Calculated properties

OsGe2 [C2/m] by r²SCAN => mean atomic volume 16 A^3/atom
rhombohedral TaAgO3 [R3c] by PBE0 => formation energy per atom -2.1 eV/atom
MnWO4 [P2/c] by HSE06+D3 (remark: D3 may have made this false) => low-frequency dielectric constant 15 [measured: static permittivity 19.3 (298 K, component eps11, 5-500 kHz)]
wurtzite InN [P63mc] by HSE => high-frequency dielectric constant 7.20 [measured: electronic permittivity 8.4]
rocksalt KCl [Fm-3m] by MS2 => rigidity modulus μ of the isotropic aggregate 10.4 GPa, E_iso 26.3 GPa, aggregate Poisson's ratio 0.269, second-order elastic constant C11 44.5 GPa, second-order elastic constant C12 6.3 GPa, second-order elastic constant C13 6.3 GPa [measured: shear modulus 9.51 GPa (isotropic average of measured elastic constants), Young's modulus 24 GPa (298 K, forged single crystal), Poisson's ratio 0.29 (rocksalt), C11 40.95 GPa (adiabatic), C12 7.05 GPa (sylvite, single crystal, 298 K)]
YbTe [Fm-3m] by RPBE => second-order elastic constant C33 82.4 GPa, second-order elastic constant C44 18.2 GPa, second-order elastic constant C66 18.2 GPa
alpha-CuSCN by r2SCAN+D3 => formation energy per atom 0.2 eV/atom
LaPO4 [P2_1/c] by BEEF-vdW, with its ensemble's spread => formation energy per atom -3.0 eV/atom [measured: formation enthalpy -1994 kJ/mol (powder, 298 K, oxide melt solution calorimetry)]
matlockite-type BaClF by B3LYP => computed direct band gap 7.24 eV
α-BiB3O6 [C2] by PBE0 => low-frequency dielectric constant 8 [measured: static permittivity 13.8 (α, single crystal, 298 K, component eps33, constant stress)]
half-Heusler BiPdLa by SCAN => lattice constant a 6.888 angstrom [measured: a = 6.82 Å]
BiSbTeSe2 [R3m] by r2SCAN+D3 (remark: of the electrons alone, at long wavelengths) => refractive index 4.58, double refraction 1.14
BiNaCs2Cl6 [Fm-3m] by PBE0 => mean atomic volume 33 A^3/atom [measured: volume 31.87 Å³/atom (298 K, diffraction)]
GdRh2 [Fd-3m] by HSEsol => lattice constant a 7.438 angstrom [measured: a = 7.514 Å (C15 Cu2Mg type)]
XA-type CoFe2Si by HSEsol => net magnetic moment μ 1.5 Bohr magnetons per atom [measured: saturation moment per atom 1.22 μB (polycrystal, 5 K, SQUID magnetometry at 5 T)]
Nd3Te4 [I-43d] by revTPSS (remark: 4f moments left out) => net magnetic moment μ 0.0 Bohr magnetons per atom
BiTeCl [P63mc], on the r2SCAN+rVV10 structure by HSE06 with spin-orbit coupling => computed E_gap 0.8 eV [measured: band gap 0.77 eV (an absorption edge that doping may raise slightly, at 5 K, by infrared transmission, on thin flakes)]
zincblende HgSe [F-43m] by optB86b-vdW (remark: without LO-TO splitting) => highest phonon wavenumber at q = 0 (without LO–TO splitting) 118 cm⁻¹ [measured: highest zone-centre phonon 133 cm⁻¹ (90 K, Raman scattering)]
α-Ta2C [P-3m1] by B3LYP => lattice constant a 3.138 angstrom, lattice parameter c 4.957 angstrom [measured: a = 3.1, c = 4.93 Å (hexagonal)]
orthorhombic perovskite MnNaF3 by HSE06+D3 => lattice constant a 5.729 angstrom, unit-cell edge length b 7.940 angstrom, lattice parameter c 5.482 angstrom [measured: a = 5.747, b = 8.004, c = 5.548 Å (diffraction, on the paper's own axes)]
tetragonal MgF2 by PET-OMat (a learned potential that was trained on PBE), at its own relaxed structure and not DFT's => formation energy per atom -3.5 eV/atom [measured: formation enthalpy -1124 kJ/mol (rutile)]
TiS3 [P2_1/m], r2SCAN+rVV10 optimized structure by PBE0 => computed E_gap 1.8 eV [measured: optical gap 1.0 eV (rounded literature value)]
CuCd(SeO3)2 [P21/c] by rev-vdW-DF2 => mean atomic volume 14 A^3/atom [measured: volume 14.13 Å³/atom (293 K, diffraction)]
calcite CaCO3 by HSE06+D3 => mean atomic volume 12 A^3/atom [measured: volume 12.27 Å³/atom (diffraction)]